Simulation summary

r2SCAN run on olivine-type Mg2SiSe4, neutral selenium vacancy (V(Se)) finished: change in total supercell magnetisation on introducing a vacancy = 0.00 μ_B
r2SCAN+rVV10 run on CdGe2Te3 in #71 finished: mean atomic volume = 26.6 Å³ per atom
r2SCAN+rVV10 run on Ag24OsP7Te32 in #1 finished: elastic shear modulus = 12 GPa, Young modulus = 32 GPa
r2SCAN run on Cu2InAlSe4 in I-4 (remark: no self-trapped carrier was found) finished: E_ST(h⁺) = 0.00 eV
r2SCAN run on Ba2MgSn6 in P-3m1 finished: ρ = 6.13 g cm⁻³, ΔE vs. competing phases = 35 meV atom⁻¹, cohesive energy of the solid = 3.29 eV atom⁻¹, electronic density of states at the Fermi level N(E_F) = 0.40 per eV per atom
r2SCAN+rVV10 run on MgHgSeS in #160, hydrogen interstitial (H(i)) (remark: may include the filling of a band) finished: binding energy for single-H insertion = -1.44 eV
HSE06 run on Cd5Al2Te8 in #119 finished: calculated minimum direct band gap = 1.98 eV
r2SCAN run on CaS2O7 in P21/c finished: formation energy per atom = -1.92 eV atom⁻¹
r2SCAN run on Ba2Au3Zn in #25 finished: net spin moment = 0.00 μB per atom
r2SCAN run on Rb2In2B2P4O16(OH)2 in P-1 finished: ρ = 3.72 g cm⁻³, ΔE vs. competing phases = -13 meV atom⁻¹, cohesive energy of the solid = 5.24 eV atom⁻¹
r2SCAN+rVV10 run on Ag4P2S7 in #15 finished: mean atomic volume = 20.7 Å³ per atom [observed: volume 21.02 Å³/atom (diffraction)]
r2SCAN run on Zr4InGe7 in #119 finished: elastic shear modulus = 75 GPa, Young modulus = 185 GPa